Compound & Symmetry & System & expt. & Theory & Volume [Å^3/atom] \\
\hline
triclinic Cd5HgS6 & P1 & - & - & HSE06+D3(BJ) & 20.7 \\
rhombohedral ordered Mg0.25Zn0.75S0.5Te0.5 & R3m & - & - & r²SCAN & 24.9 \\
α-O & C2/m & - & - & r2SCAN+D3(BJ) & 16.3 \\
triclinic Bi5SbWO12 & P1 & - & - & MACE-MPA-0 (machine-learned potential) & 15.8 \\
rhombohedral Rb2YGaBr6 & R-3 & - & - & r²SCAN & 37.1 \\
trigonal TiMoSi2C4 & P3m1 & at 8 GPa & - & PET-OMat-S (machine-learned potential) & 11.4 \\
KInS & P21/m & +1% biaxial strain in the (001) plane & - & r²SCAN & 30.9 \\
orthorhombic Nb & Fddd & at 6 GPa & Nb (Im-3m) at ambient pressure: volume = 18.07 Å³/atom (diffraction) & r²SCAN & 17.7 \\
orthorhombic AgSnSb2 & Cmmm & - & - & HISS & 26.0 \\
tetragonal Sr4Sb2O & I4mm & +2% uniaxial strain along [001] & - & SevenNet-0+D3(BJ) (machine-learned potential) & 30.0 \\
rhombohedral ordered Sn0.1Ge0.3Si0.6 & R3m & +1.2% biaxial strain in the (0001) plane & - & MACE-MPA-0 (machine-learned potential) & 23.0 \\
trigonal Ga6P3As2Sb & P3m1 & - & - & GFN1-xTB (tight binding) & 24.0 \\